Computed values

compound	symmetry	system	expt.	theory	V/N [Å^3/atom]
Mg3N6W2	No. 139	-	-	r2SCAN meta-GGA	12.1
Cl4Cs2O2U	No. 12	-	volume = 28.39 Å³/atom (20 K, diffraction)	r²SCAN+SOC	29.6
Ag2CaSiS4	Pmn21	+3% biaxial strain in the (001) plane	-	DFT (PBEsol)	22.7
NaAg3HfS4	P-42m	-	-	r2SCAN meta-GGA	24.9
ordered Mg0.5Zn0.5Se	No. 160	+0.8% biaxial strain in the (10-10) plane	-	DFT (PBEsol)	24.4
Al3Co2W3	No. 189	-	-	EAM (force field)	16.0
SrHfSb	I4/mmm	-	-	r2SCAN meta-GGA	29.3
PtNi4Al5	P4/m	-3% biaxial strain in the (001) plane	-	SevenNet-l3i5 (machine-learned potential)	12.6
CsNa2P	No. 225	-	-	HSEsol	26.3
Ag8Zr	I4/mmm	-	-	EAM (force field)	17.6
BeZn4S5	R3m	-	-	DFT (PBEsol)	18.2
Ag2As6GeSn3	No. 1	-	-	DFT (PBEsol)	26.4
RbMg4Bi3	P4/mmm	-	-	DFT-LDA	30.6
Pb2S3SeSn2	No. 65	-0.5% uniaxial strain along [001]	-	N12	25.7
Cu2S3SeSnZn	No. 9	+1% biaxial strain in the (001) plane	-	r2SCAN meta-GGA	21.0
pyrite-type O2Pb	-	+2% uniaxial strain along [111]	unstrained O2Pb (P42/mnm): volume = 13.88 Å³/atom (diffraction)	SevenNet-0 (machine-learned potential)	13.7
AgCa4N2Sn	No. 38	+1.2% uniaxial strain along [001]	-	PET-OMAD-S (machine-learned potential)	20.7
BaCaHgP2	No. 1	P1 order with 64% unlike pairs	-	r2SCAN meta-GGA	27.4
Ni2Sc	No. 227	-	volume = 13.72 Å³/atom (diffraction)	r2SCAN meta-GGA	13.4
C5Pb4Si	No. 160	-	-	r²SCAN+rVV10	17.8
CoRu2Sc	No. 123	-	-	vdW-DF2	15.4
Nb4Ge2BC	P312	-	-	r2SCAN meta-GGA	14.6
GeS2	No. 122	-	volume = 22.88 Å³/atom (diffraction)	HSE06 hybrid DFT	24.7
Cu4Hg2SiGeS4Se4	P1	at 8 GPa	-	MACE-MPA-0 (machine-learned potential)	19.7